Formula & Symmetry & Theory & Mean atomic volume [Å3/atom] & measured \\
\hline
ErMn2H6 & F-43m & r2SCAN & 8 & - \\
CuNiO$_2$ & Cmmm & r²SCAN+U & 9 & - \\
ThZr$_2$N$_4$ & Fd$\bar{3}$m & r²SCANh & 15 & - \\
WMoSe$_2$S$_2$ & P$\bar{6}$m2 & HSE06+D3 & 18 & - \\
Sc$_4$S$_3$Cl$_2$ & R$\bar{3}$m & r2SCAN & 20 & - \\
Na12Si3N8 & C2 & r2SCAN & 14 & - \\
LuCuTe$_2$ & R3m & r2SCAN & 28 & - \\
KZn4As2P & P4/mmm, #123 & r2SCAN & 21 & - \\
KNiF$_5$ & P2$_1$ & r2SCAN & 13 & - \\
Li$_4$MgZr$_{15}$N$_{20}$ & P4/m & r2SCAN & 12 & - \\
CaBeBCN & P4/mbm & r2SCAN & 11 & - \\
Bi$_2$Nb$_3$O$_6$ & P$\bar{6}$2m & r2SCAN & 15 & - \\
YScFe$_4$ & F$\bar{4}$3m & r2SCAN & 16 & - \\
LiBaGa$_3$N$_4$ & P2/m & r2SCAN & 13 & - \\
ScNbB$_4$ & P6/mmm & r2SCAN & 10 & - \\
LiInSb$_4$ & Pnma & r2SCAN & 32 & - \\
Na$_6$Tl(N$_3$)$_7$ & R$\bar{3}$ & r²SCAN+rVV10 & 15 & - \\
Bi2O2Se & I4/mmm & HSE06 & 18 & volume = 18.49 Å³/atom (diffraction) \\
CoNiBe2 & P4/mmm & r2SCAN & 9 & - \\
wurtzite beryllium sulphide & P6$_3$mc & HSE06 & 14 & - \\
AlV$_3$O$_6$F$_2$ & C2/m & r²SCAN+U & 10 & - \\
V$_4$MoC$_4$ & I4/m & r2SCAN & 10 & - \\
trirutile magnesium bismuthate & - & r2SCAN & 13 & - \\
ZnAlAsSe & P3m1 & r²SCAN+rVV10 & 23 & - \\